GeSiN2O (#8), (010)-oriented surface, 7.5 Å film by r2SCAN+rVV10 => calculated bandgap energy 2.14 eV
AlCuNi (#8), (010)-oriented surface, 5.5 Å film by DFT (PBE) => vacuum work function 4.32 eV
InAgSe2 (#156) by DFT (PBEsol) => volume 27.6 Å^3/atom [experimental value: InAgSe2 (I-42d): volume 27.00 Å³/atom (diffraction)]
SnPbI6 (#146), sheet, 1 layer by PBE+D3(BJ) => nearest-neighbor distance averaged over all atoms 2.944 angstrom, z_max − z_min of the atomic positions 3.481 angstrom, unit-cell edge length a 7.544 angstrom
ordered Mg0.4Zn0.6S (#160), (11-20)-oriented surface, 3.9 Å film by r2SCAN meta-GGA => calculated minimum direct energy gap 3.629 eV
Pb3STe2 (#139) by DFT (PBE) => calculated minimum direct energy gap 0.245 eV
ReTaS4 (#6), sheet, 3 layers by PET-OMat-S+D3(BJ) (machine-learned potential) => cleavage energy 0.55 J m⁻²
BiKTe2 (#166), under -0.8% of biaxial strain in the (0001) plane by DFT (PBE) => unit-cell edge length a 4.560 angstrom, lattice constant c 25.11 angstrom
Al2CuCoRu2 (#10) by DFT (PBE) => net magnetization 0.25 μB per atom
TaScO4 (#12) by DFT (PBE) (remark: doubtful) => directionally averaged hole effective mass (harmonic mean) 7.362 m0
Sb2SeTe2 (R3m), sheet, 3 layers by vdW-DF-cx (remark: doubtful) => EA 5.24 eV
WTeS (#12) by PBE+D3(BJ) => volume 21.1 Å^3/atom
CuSe (#59), sheet, 2 layers by PBE+D3(BJ) => cleavage energy 0.63 J m⁻²
AlBN2 (P-4m2), neutral N vacancy, under -1.2% of biaxial strain in the (001) plane, 64-atom cell by DFT (PBE) => total spin magnetic moment of the cell 1 μB, maximum spin magnetic moment on a single atom 0.129 μB
wurtzite ZnTe (P63mc), (11-20) surface, 6.5 Å film by HSE06@PBE => calculated bandgap energy 2.77 eV [experimental value: ZnTe (P63mc): optical gap 3.13 eV (nanostructure, 1.5 nm, (11-20) face, UV-Vis absorption)]
In3P2As (#156), (11-20)-oriented surface, 10.5 Å film by DFT (PBEsol) => surface energy γ 0.63 J m⁻²
beta-Ge3N4, neutral Va_Ge defect, 28-atom cell, N-rich by WC (remark: doubtful: it includes the strain energy of another functional's geometry) => formation enthalpy 9.09 eV
3R-MoS2, sheet, 2 layers by DFT-LDA (remark: doubtful) => ionization potential 5.69 eV [experimental value: MoS2 (2H monolayer, P63/mmc): ionisation energy 6.02 eV (monolayer, UPS)]
SnS2 (#227), (001)-oriented surface, 5.2 Å film by HSE06 hybrid DFT => EA 4.27 eV [experimental value: SnS2 (2H polytype, hexagonal layered, P-3m1): electron affinity 4.16 eV (single crystal, (001) face, 300 K, IPES and XPS secondary electron cut-off)]
Zn2EuPAs (#156), (11-20)-oriented surface, 4.1 Å film by DFT (PBEsol) => surface energy γ 0.78 J m⁻²
ferroelectric NbLiO3, (11-20)-oriented surface, 10.4 Å film by HSE06@PBE => calculated bandgap energy 5.04 eV [experimental value: bulk NbLiO3 (trigonal, R3c): band gap 4.0 eV]
NbBaS3 (#194), Zr_Nb defect, 1 in 6 by DFT (PBEsol) => substitutional energy -1.63 eV
B2 AgSc (#221), (110)-oriented surface, 7.2 Å film by DFT (PBEsol) => mean density of states in a window of roughly ±0.2 eV centred on EF 1.199 states/eV per atom
Mo2SSe2Te (#156), neutral Te_i defect, 24-atom cell, from the pure elements by PBE+D3(BJ) => formation enthalpy 3.62 eV